Ba3P3O10Cl (Pca21): theory against experiment

Volume
- measured: 16.64 Å³/atom (293 K, diffraction)
- calculated, rVV10: 16.84 Å³/atom
- calculated, vdW-DF2: 17.73 Å³/atom
- calculated, PBE0: 16.88 Å³/atom
- calculated, DFT-r2SCAN: 16.71 Å³/atom
- calculated, B3LYP: 17.48 Å³/atom
- calculated, DFT-PBE: 17.32 Å³/atom
- calculated, HSEsol: 16.25 Å³/atom
- calculated, r2SCAN+D3: 16.44 Å³/atom
- calculated, DFT-PBEsol: 16.4 Å³/atom
- calculated, DFT (LDA): 15.65 Å³/atom
- calculated, PBE+D3: 16.71 Å³/atom
- calculated, vdW-DF-cx: 16.42 Å³/atom
- calculated, BEEF-vdW: 17.54 Å³/atom
- calculated, DFT-HSE06: 16.9 Å³/atom